Simulation summary

Experiment gives Be3Al2Si6O18 (P6/mcc) a band gap of 8.9 eV (single crystal, 300 K, estimate from VUV reflection and luminescence excitation spectra). With PBE0, we obtain for Be3Al2Si6O18 beryl a theoretical electronic band gap of 8.00 eV. As measured, NaCl (Fm-3m) has a formation enthalpy of -411.15 kJ/mol (298.15 K). Calculations on table salt with B3LYP yield a ΔEf of -2.04 eV per atom.